Q: What does DFT (PBEsol) give for rock salt CaS (under 4 GPa)?
A: The lattice parameter a is 5.532 Å, the density is 2.831 g/cm³, the avg. NN distance r_NN is 2.766 Å, the shortest Ca–neighbor distance in the first coordination shell is 2.766 Å, the largest Ca–ligand distance in the first coordination shell is 2.766 Å and the relative volume variation is -5.597 %.
In the lab, CaS (Fm-3m) at ambient pressure shows a = 5.69 Å (powder, X-ray diffraction). In the lab, CaS (oldhamite, Fm-3m) at ambient pressure shows a density of 2.59 g/cm³ (calculated from X-ray cell).

Q: What does DFT (PBEsol) give for layered perovskite Sr2TiO4 (-1% (001) biaxial strain)?
A: The lattice parameter a is 3.837 Å, the length of lattice vector c is 12.61 Å, the density is 5.137 g/cm³, the avg. NN distance r_NN is 2.098 Å, the shortest Ti–neighbor distance in the first coordination shell is 1.919 Å and the largest Ti–ligand distance in the first coordination shell is 1.997 Å.
Experiment gives unstrained Sr2TiO4 (I4/mmm) a density of 4.7 g/cm³. Experiment gives unstrained Sr2TiO4 (K2NiF4 type, I4/mmm) a = 3.886, c = 12.597 Å.

Task: estimate the DFT (r2SCAN) result for Sn2GeSi (P-4m2) (+3% axial strain in the [001] direction).
Answer: lattice parameter a 4.258 Å, length of lattice vector c 6.242 Å, density 4.961 g/cm³, avg. NN distance r_NN 2.632 Å, shortest Ge–neighbor distance in the first coordination shell 2.655 Å and largest Ge–ligand distance in the first coordination shell 2.655 Å

Task: estimate the DFT (PBEsol) result for calcite CaCO3 (R-3c) (+1.5% axial strain in the [0001] direction).
Answer: lattice parameter a 4.987 Å, length of lattice vector c 17.11 Å, density 2.706 g/cm³, avg. NN distance r_NN 1.507 Å, shortest O–neighbor distance in the first coordination shell 1.295 Å and largest O–ligand distance in the first coordination shell 1.295 Å
Experimentally, unstrained CaCO3 (calcite (Iceland spar), R-3c) has a density of 2.7 g/cm³ (290 K). Experimentally, unstrained CaCO3 (calcite, R-3c) has a = 4.98, c = 17.02 Å.

Q: What does DFT (PBEsol) give for antifluorite Li2Te (Fm-3m)?
A: The lattice parameter a is 6.448 Å, the density is 3.506 g/cm³, the avg. NN distance r_NN is 2.792 Å, the shortest Te–neighbor distance in the first coordination shell is 2.792 Å and the largest Te–ligand distance in the first coordination shell is 2.792 Å.
Experimentally, it has a = 6.517 Å and a density of 3.39 g/cm³ (fluorite, X-ray).

Task: estimate the DFT (PBEsol) result for CaBe2As2 (P-3m1).
Answer: lattice parameter a 3.851 Å, length of lattice vector c 6.735 Å, density 3.991 g/cm³ and avg. NN distance r_NN 2.435 Å
When it is measured, a = 3.876 Å (Guinier powder X-ray diffraction).

Q: What does DFT (r2SCAN) give for cubic K3Sb (Fm-3m)?
A: The lattice parameter a is 8.459 Å, the density is 2.624 g/cm³ and the avg. NN distance r_NN is 3.663 Å.
When it is measured, a = 8.5 Å (cubic DO3) and the density is 2.59 g/cm³ (cubic, BiF3 type, X-ray density).

Task: estimate the DFT (PBEsol) result for NbMo3 (Cmmm).
Answer: lattice parameter a 3.155 Å, lattice parameter b 4.482 Å, length of lattice vector c 8.945 Å, density 9.997 g/cm³ and avg. NN distance r_NN 2.702 Å

Task: estimate the DFT (PBEsol) result for rutile SnO2 (P4_2/mnm) (+2.25% (001) biaxial strain).
Answer: lattice parameter a 4.878 Å, length of lattice vector c 3.167 Å, density 6.643 g/cm³, avg. NN distance r_NN 2.070 Å, shortest O–neighbor distance in the first coordination shell 2.070 Å and largest O–ligand distance in the first coordination shell 2.115 Å
When unstrained SnO2 (cassiterite, P42/mnm) is measured, the density is 6.99 g/cm³ (gem-quality mineral). When unstrained SnO2 (rutile, P42/mnm) is measured, a = 4.74, c = 3.19 Å.

Task: estimate the DFT (PBEsol) result for SrGaGeH (P3m1).
Answer: lattice parameter a 4.198 Å, length of lattice vector c 4.858 Å, density 5.174 g/cm³, avg. NN distance r_NN 2.111 Å, shortest Ga–neighbor distance in the first coordination shell 1.747 Å and largest Ga–ligand distance in the first coordination shell 1.747 Å

Q: What does DFT (PBEsol) give for B2 RuSi?
A: The lattice parameter a is 2.910 Å, the density is 8.702 g/cm³ and the avg. NN distance r_NN is 2.520 Å.
In experiments on it, a = 2.9 Å (α, CsCl type) and the density is 8.5 g/cm³ (β, B2).

Q: What does DFT (PBEsol) give for MgZnO2 (P-6m2) (+2% (0001) biaxial strain)?
A: The lattice parameter a is 3.545 Å, the length of lattice vector c is 4.209 Å, the density is 4.413 g/cm³, the avg. NN distance r_NN is 2.046 Å, the shortest O–neighbor distance in the first coordination shell is 2.046 Å and the largest O–ligand distance in the first coordination shell is 2.104 Å.

Q: What does DFT (PBEsol) give for C54 TiSi2 (Fddd) (-2% (001) biaxial strain)?
A: The lattice parameter a is 4.667 Å, the lattice parameter b is 8.018 Å, the length of lattice vector c is 8.539 Å, the density is 4.326 g/cm³, the avg. NN distance r_NN is 2.517 Å and the shortest Si–neighbor distance in the first coordination shell is 2.510 Å.
In the lab, TiSi2 (Fddd) shows a = 4.8, b = 8.27, c = 8.55 Å (quoted from Rosenkranz and Frommeyer, on the paper's own axes). In the lab, unstrained TiSi2 (Fddd) shows a density of 4.1 g/cm³.

Task: estimate the DFT (PBEsol) result for rock salt KBr (Fm-3m).
Answer: lattice parameter a 6.556 Å, density 2.805 g/cm³, avg. NN distance r_NN 3.278 Å and K–neighbour distance averaged over the 6 closest atoms 3.278 Å
Experimentally, it has a = 6.58 Å (rock-salt, powder X-ray diffraction) and a density of 2.75 g/cm³ (NaCl type, 293 K, X-ray).

Q: What does DFT (PBEsol) give for zinc-blende InP (F-43m) (-0.5% uniaxial strain along [111])?
A: The lattice parameter a is 5.869 Å, the density is 4.791 g/cm³, the avg. NN distance r_NN is 2.538 Å, the shortest P–neighbor distance in the first coordination shell is 2.538 Å, the largest P–ligand distance in the first coordination shell is 2.542 Å and the mean lateral strain ε_lat is 0.118 %.
Measurements on unstrained InP (F-43m) find a density of 4.81 g/cm³. Measurements on unstrained InP (cubic, F-43m) find a = 5.87 Å (single crystal).

Q: What does DFT (PBEsol) give for zinc blende BeTe (-1% axial strain in the [111] direction)?
A: The lattice parameter a is 5.595 Å, the density is 5.180 g/cm³, the avg. NN distance r_NN is 2.414 Å, the shortest Te–neighbor distance in the first coordination shell is 2.414 Å, the largest Te–ligand distance in the first coordination shell is 2.426 Å and the mean lateral strain ε_lat is 0.179 %.
When unstrained BeTe (sphalerite, F-43m) is measured, a = 5.626 Å (298 K). When unstrained BeTe (zincblende, F-43m) is measured, the density is 5.1 g/cm³.